DFT results

Formula  Space group  System  Functional  Remark  Result  experimental value
intermetallic ZnNi2In  P6_3/mmc  -  DFT (PBEsol)  without LO-TO splitting  top optical phonon 251 cm-1  -
Hg6S2Te3Se  Cm  -  DFT (PBEsol)  without LO-TO splitting  top optical phonon 243 cm-1  -
strontium magnesium titanium oxide (SrMgTi2O6)  Fm-3m  -  MACE-MPA-0+D3(BJ) (machine-learned potential)  -  volume 11.6 Å³/atom  -
Ge3TiO8  P2/m  -  hybrid DFT (HSE06)  -  computed smallest direct gap 3.078 eV  -
strontium magnesium germanide (Sr5Mg3Ge4)  P-43m  -  DFT (PBEsol)  -  shear modulus (Hill average) 13.91 GPa; Young's modulus (Hill average) 36.81 GPa; highest zone-centre vibration of the computed cell 205.4 cm⁻¹; energy of mixing from Mg2Ge and Sr2Ge in the Fm-3m structure 17.89 meV/atom; Poisson's ratio (Hill average) 0.323; longitudinal speed of sound in a polycrystal 3.811 km/s  -
intermetallic VMnAl2  F-43m  -  PET-OMat-S (machine-learned potential)  without LO-TO splitting  top optical phonon 399 cm-1  -
zirconium selenide (ZrSe3)  P2_1/m  -  rVV10  -  volume 24.8 Å³/atom  volume 23.74 Å³/atom (diffraction)
cobalt boride (Co2B)  I4/mcm  +1.6% (001) biaxial strain  DFT (r2SCAN)  -  lowest optical phonon at the zone centre (negative if imaginary) 167.7 cm⁻¹  -
Ba2RuInO6  Fm-3m  -  MACE-MPA-0 (machine-learned potential)  not the ground state; without LO-TO splitting  top optical phonon 702 cm-1  -
Rb2CaPbO4  P2/m  -  DFT (PBEsol)  doubtful  mean electronic relative permittivity 4.375; long-wavelength refractive index (mean over directions) 2.092  -
CuBa4NaC2O10  I-42m  at 12 GPa  DD-RSH-CAM  -  computed smallest direct gap 5.994 eV  -
intermetallic BaNiSn3  I4mm  +1% (001) biaxial strain  SG4  -  density of states within about 0.2 eV of the Fermi level 0.377 states/eV per atom; energy relative to the unstrained cell 1.925 meV/atom; mean in-plane stress, positive in tension 1.165 GPa  -
Sc2Co3Al  R-3m  -  DFT (r2SCAN)  -  lowest optical phonon at the zone centre (negative if imaginary) 70.70 cm⁻¹  -
2H-TaS2  P6_3/mmc  -  DFT-LDA  -  density of states within about 0.2 eV of the Fermi level 0.773 states/eV per atom  -
zinc bismuth iodide (ZnBiI)  Cmcm  +1.6% strain applied along the [001] axis  BEEF-vdW  -  energy relative to the unstrained cell 0.906 meV/atom; uniaxial stress, positive in tension 0.476 GPa  -
IrIn2  C2/m  -  DFT (r2SCAN)  -  volume 20.2 Å³/atom  -